Computed values

HSE12s run on YAg2Ga2 (I4/mmm) finished: DOS within ~0.2 eV of EF = 0.435 states/eV per atom
DFT-PBEsol run on GaAl3Sb4 (Pm) (remark: without LO-TO splitting) finished: maximum zone-center phonon frequency (no LO-TO splitting) = 317 cm^-1
SevenNet-0 (machine-learned potential) run on TlHPbF6 (P1) finished: G_VRH = 8.07 GPa, Hill Young's modulus EH = 20.90 GPa, Poisson's ratio (Voigt–Reuss–Hill average) = 0.295, vL (polycrystal) = 2.244 km s⁻¹, vt (polycrystal) = 1.209 km s⁻¹, elastic-constant Debye temperature TD = 154.4 K
PBEsol0 run on Na2SnGeCl6 (R3), -1% uniaxial strain along [1-100] finished: computed smallest direct gap = 5.341 eV
DFT-HSE06 run on Nb2PtAu (P4/mmm) (remark: without LO-TO splitting) finished: maximum zone-center phonon frequency (no LO-TO splitting) = 230 cm^-1
r²SCAN-L run on V3Mo3Au2 (R32) finished: spin polarization near EF = -2.45 %, maximum atom-resolved spin moment = 0.741 Bohr magnetons
DFT-r2SCAN run on Mg2GeSe4 (Fd-3m), at 3 GPa (remark: without LO-TO splitting) finished: maximum zone-center phonon frequency (no LO-TO splitting) = 341 cm^-1
DFT (LDA) run on Ba4SrAu2S7O (Cm) finished: computed electronic band gap = 0.16 eV
DFT-PBEsol run on ordered Zr0.5Ti0.5Zn2 (F-43m), +1.5% (001) biaxial strain finished: DOS within ~0.2 eV of EF = 0.717 states/eV per atom, spin polarization near EF = -27.05 %, maximum atom-resolved spin moment = 1.115 Bohr magnetons, strain-induced change in total energy = 4.626 meV atom⁻¹, average in-plane stress (tensile positive) = 3.158 GPa
DFT-HSE06 run on TiO2 (Pmmn) finished: computed electronic band gap = 4.76 eV [experiment: TiO2 (TiO2(B)): band gap = 3.0 eV (n-type)]
DFT-r2SCAN run on ordered CoNiAs0.25P0.75 (I4mm) (remark: without LO-TO splitting) finished: maximum zone-center phonon frequency (no LO-TO splitting) = 473 cm^-1
HSE06+D3 run on InSiS3 (P-31m) finished: lowest q = 0 optical phonon frequency ν_opt (minus sign if imaginary) = 55.62 cm^-1
HSE03 run on V2Cu3Pd3 (C222) (remark: not the ground state; doubtful: the cell and its end members may not have kept one structure) finished: mixing energy relative to VPd3 and VCu3 in the I4/mmm structure = -189.4 meV atom⁻¹
DFT-PBEsol run on ordered SrRu2Si1.5Ge0.5 (Amm2), at 5 GPa finished: cell volume per atom = 17.1 A^3/atom
DFT (LDA) run on Y2Co3Ge (R-3m) finished: computed electronic band gap = 0.00 eV
DFT-r2SCAN run on Cu2SiSe3 (Imm2), at 2 GPa finished: lowest q = 0 optical phonon frequency ν_opt (minus sign if imaginary) = 50.56 cm^-1
DFT-r2SCAN run on CsYHgBr6 (P312), at 3 GPa finished: relative volume variation = -17.21 %
SevenNet-l3i5+D3(BJ) (machine-learned potential) run on BeZnTeS (Pm) finished: cell volume per atom = 20.6 A^3/atom
HSE12 run on NbMo2W (Ama2) finished: DOS within ~0.4 eV of EF = 0.493 states/eV per atom, highest zone-center phonon frequency of the computed cell = 291.0 cm^-1
SevenNet-0 (machine-learned potential) run on HgTe (P42/mnm), +1% biaxial strain in the (001) plane (remark: without LO-TO splitting) finished: maximum zone-center phonon frequency (no LO-TO splitting) = 123 cm^-1 [experiment: HgTe (zinc blende, F-43m): highest zone-centre phonon = 116 cm⁻¹ (film, 1.5 K, resonant Raman scattering)]
MACE-MPA-0 (machine-learned potential) run on CuPtAl2 (Pmmm) (remark: doubtful: it relaxed to a cell whose proportions differ from the given one's by over 8%; without LO-TO splitting) finished: maximum zone-center phonon frequency (no LO-TO splitting) = 340 cm^-1
DFT-r2SCAN run on ZrTiAg (I4mm), uniaxial strain ε = +2% along [100] finished: unit cell dimension c = 11.62 angstrom, density = 7.093 g/cm3, average nearest-neighbor distance ⟨dNN⟩ = 2.868 angstrom, distance from titanium to the closest atom in its first coordination shell = 2.822 angstrom, first-shell Ti bond distance (max.) = 3.187 angstrom, mean lateral strain ε_lat = -0.669 %
DFT-HSE06 run on CoPdP (P4/nmm) (remark: without LO-TO splitting) finished: maximum zone-center phonon frequency (no LO-TO splitting) = 462 cm^-1
DFT-HSE06 run on Hf2CdC (R-3m) (remark: without LO-TO splitting) finished: maximum zone-center phonon frequency (no LO-TO splitting) = 607 cm^-1